Compound, Symmetry, System, Functional, Remark, Result, expt.
ordered NiSi0.25Ge0.75, Pm, +2% [010] uniaxial strain, r²SCAN, -, maximum first-shell bond length around germanium 2.824 angstrom; average Poisson strain -0.719 %, -
ordered In0.4Al0.6As, C2, -1.5% biaxial strain parallel to (001), PBE0@PBE, -, computed E_gap 2.44 eV, -
Si2AlMo2N5, R3m, -, GGA-PBEsol, -, computed E_gap 0.00 eV, -
inverse spinel Mg2SnO4, Imma, +3% [010]/[001] shear strain, PBE+D3, -, computed min. direct gap 2.291 eV, -
cadmium zinc oxide (CdZn2O3), P3m1, "+2% biaxial strain in (0001), no Poisson relaxation", GGA-PBEsol, -, computed E_gap 0.00 eV, -
ordered GaAs0.5Sb0.5, P3m1, -, GGA-PBE, -, density 5.179 g/cm³; average nearest-neighbour interatomic distance 2.553 angstrom; a-axis length 4.227 angstrom; unit-cell parameter c 6.966 angstrom; average Ga-site bond length (4 nearest neighbors) 2.598 angstrom, -
YLuTa2O8, P2, +2.4% biaxial strain in the (010) plane, r²SCAN, -, computed E_gap 4.47 eV, -
stannite Cu2HgGeS4, I-42m, +1.5% biaxial strain in the (001) plane, SevenNet-0+D3(BJ) (machine-learned potential), -, V/N 19.7 Å³/atom, unstrained Cu2HgGeS4 (I-42m): volume 19.84 Å³/atom (diffraction)
strontium zirconium tin oxide (Sr2ZrSnO6), Amm2, -, GGA-PBE, -, electron effective mass m* 0.31 m0, -
TaMo3Se8, -, sheet, r²SCAN, -, a-axis length 3.369 angstrom; b lattice parameter 11.66 angstrom; average nearest-neighbour interatomic distance 2.538 angstrom; geometric thickness (center to center of the outermost atoms) 3.329 angstrom, -
Lu2Sc2Si3, P-6m2, at 6 GPa, WC, -, mean density of states in a window of roughly ±0.2 eV centred on EF 0.607 states/eV per atom, -
InAlNSb, R3m, +4.5% shear strain between [0001] and [1-100], GGA-PBE, doubtful, mean Fermi velocity ⟨vF⟩ 3.919 10⁵ m/s, -
scandium tantalum oxide (ScTaO4), Pnc2, +0.8% [001] uniaxial strain, GGA-PBEsol, -, lowest ω_opt(Γ) (< 0 if imaginary) 133.0 cm-1, -
Fe2CoPt2Cu3, Pmm2, -, GGA-PBEsol, -, enthalpy of formation -0.03 eV per atom, -
cadmium chloride (CdCl2), -, 2D form, r²SCAN, -, a-axis length 3.857 angstrom; average nearest-neighbour interatomic distance 2.652 angstrom; geometric thickness (center to center of the outermost atoms) 2.880 angstrom, -
hafnium tungsten oxide (HfW3O8), Immm, -, DFT-LDA, doubtful: it includes the strain energy of another functional's geometry, enthalpy of formation -2.59 eV per atom, -
cubic K2SnCl6, -, +1% [111] uniaxial strain, GGA-PBEsol, -, "strain-induced change in total energy 0.097 meV/atom; uniaxial stress (+ tensile, − compressive) 0.224 GPa", -
TaW3 intermetallic, Ama2, +2.25% [001] uniaxial strain, GGA-PBE, -, V/N 17.0 Å³/atom, -
LiFe6P4, P-6m2, -, GGA-PBE, -, enthalpy of formation -0.55 eV per atom, -
lanthanum yttrium oxide (LaYO3), P3m1, -1.2% biaxial strain parallel to (0001), GGA-PBE, doubtful, reciprocal of the direction-averaged inverse hole effective mass 1.167 m0, -
AlB3N4, P-6m2, -, PBE+D3(BJ), -, electron effective mass m* 0.87 m0, -
wurtzite ZnO, -, -, PET-MAD-S 1.6+D3(BJ) (machine-learned potential), -, lowest ω_opt(Γ) (< 0 if imaginary) 90.08 cm-1, -
aluminum oxide (Al2O3), R-3, +4.5% [1-100]/[0001] shear strain, B3LYP, -, computed min. direct gap 8.081 eV, "unstrained Al2O3 (α, R-3c): band gap 8.8 eV (300 K)"
V3Co intermetallic, Pm-3n, +0.8% biaxial strain parallel to (001), MEAM (force field), -, V/N 13.0 Å³/atom, -
beta-AgBiSe2, -, +3% [0001] uniaxial strain, GGA-PBE, -, V/N 25.5 Å³/atom, unstrained AgBiSe2 (R-3m): volume 24.77 Å³/atom (diffraction)
MgCrBO4, Ccc2, -, PBE+U, -, largest on-site spin moment 2.870 μB, -
PtSSe, P2_1/m, -, DFT-LDA, -, modulus of rigidity (Hill average) 45.67 GPa; Young's modulus E in the Hill approximation 113.9 GPa; Poisson's ratio from the Hill-averaged bulk and shear moduli 0.247, -
ordered PbS0.5Se0.5, -, "2D form, in-plane strain: +1%, biaxial", HSE, doubtful, electron affinity (EA) 2.81 eV, -
Cu6PtGa intermetallic, P4/mmm, -, PET-OMat-S (machine-learned potential), -, bulk modulus B 147 GPa, -
GeY2Sb2Te7, P3m1, +3% biaxial strain parallel to (0001), DFT-LDA, -, V/N 31.6 Å³/atom, -
ScBiO3, R3c, -, GGA-PBEsol, -, computed E_gap 3.06 eV, -
1T-TiSe2, P-3m1, -, rVV10, -, mean density of states in a window of roughly ±0.2 eV centred on EF 0.298 states/eV per atom; mean Fermi velocity ⟨vF⟩ 3.465 10⁵ m/s, -